PdPtSn2 [P-3m1] by r2SCAN => enthalpy of formation -0.56 eV/atom
rhombohedral Cl6 Na3 Tb1 [R-3, #148] by r2SCAN => enthalpy of formation -2.32 eV/atom
tetragonal La1 N2 Ta1 [P4/nmm, #129] by PBE => enthalpy of formation -1.08 eV/atom
monoclinic Ba2 Nb1 O7 Y1 [Cm, #8] by r2SCAN => enthalpy of formation -2.98 eV/atom
AgMgF4 [P2/m] by r2SCAN => enthalpy of formation -2.49 eV/atom
cubic Rh2 Se4 Zn1 [Fd-3m, #227] by r2SCAN => enthalpy of formation -0.60 eV/atom
delafossite YCuO2 [R-3m, #166] by r2SCAN => enthalpy of formation -2.60 eV/atom
monoclinic Hf1 O4 Zr1 [P2_1, #4] by r2SCAN => enthalpy of formation -3.75 eV/atom
Rb4PtBi2 [Immm] by r2SCAN+rVV10 => enthalpy of formation -0.26 eV/atom
A15 Mo3Al by r2SCAN => enthalpy of formation -0.26 eV/atom
tetragonal Cd1 Li2 Se2 [P-4m2, #115] by r2SCAN+rVV10 => enthalpy of formation -1.07 eV/atom
hexagonal Ga1 Pt5 [P-62m, #189] by r2SCAN => enthalpy of formation -0.22 eV/atom
monoclinic B1 Ba1 Na1 O3 [C2/m, #12] by PBE => enthalpy of formation -2.52 eV/atom
orthorhombic In1 Lu3 Se6 [Fdd2, #43] by r2SCAN+rVV10 => enthalpy of formation -1.71 eV/atom
montroydite (HgO) by r2SCAN+rVV10 => enthalpy of formation -0.45 eV/atom; vs experiment: formation enthalpy -90.21 kJ/mol (yellow, 298 K)
ZnBeTe2 [P-4m2] by r2SCAN+rVV10 => enthalpy of formation -0.48 eV/atom
monoclinic Li3BN2 by r2SCAN => enthalpy of formation -0.96 eV/atom; vs experiment: Li3BN2 (phase not stated): formation enthalpy -534.5 kJ/mol (298 K, oxide melt solution calorimetry)
InOCl [P4/nmm] by r2SCAN => enthalpy of formation -1.53 eV/atom
tetragonal Cl3 Rb5 Te1 [P4/mmm, #123] by r2SCAN+rVV10 => enthalpy of formation -1.88 eV/atom
rhombohedral La1 N1 [R3m, #160] by HSE06 => enthalpy of formation -1.37 eV/atom; vs experiment: La1 N1 (NaCl type, Fm-3m): formation enthalpy -72 kcal/mol
tetragonal La4 Ni2 Sn1 Zn1 [I4/mcm, #140] by r2SCAN => enthalpy of formation -0.44 eV/atom
trigonal I2 La2 Sb1 [P-3m1, #164] by vdW-DF3-opt2 => enthalpy of formation -1.43 eV/atom
trigonal Ca1 Ga1 Ge1 H1 [P3m1, #156] by r2SCAN+rVV10 => enthalpy of formation -0.54 eV/atom
NaBiO3 [R3c] by r2SCAN => enthalpy of formation -1.24 eV/atom
tetragonal Cu1 Fe2 Pd1 Sb2 [P4mm, #99] by r2SCAN => enthalpy of formation -0.05 eV/atom
Na4CO4 [C2/c] by r2SCAN => enthalpy of formation -1.62 eV/atom
trigonal F6 Pb1 Rb2 [P-3m1, #164] by r2SCAN => enthalpy of formation -2.64 eV/atom
hexagonal Au1 Be71 [P-62m, #189] by r2SCAN => enthalpy of formation 0.00 eV/atom
LuOCl [R-3m] by r2SCAN+rVV10 => enthalpy of formation -3.46 eV/atom; vs experiment: formation enthalpy -976.9 kJ/mol (powder, average of published experimental values)
rhombohedral As1 Np1 [R-3m, #166] by r2SCAN => enthalpy of formation -1.47 eV/atom
tetragonal Bi1 F4 Rb1 [P4/mmm, #123] by r2SCAN => enthalpy of formation -2.74 eV/atom
tetragonal O4 Pa1 Sm1 [P4/mmm, #123] by r2SCAN => enthalpy of formation -3.98 eV/atom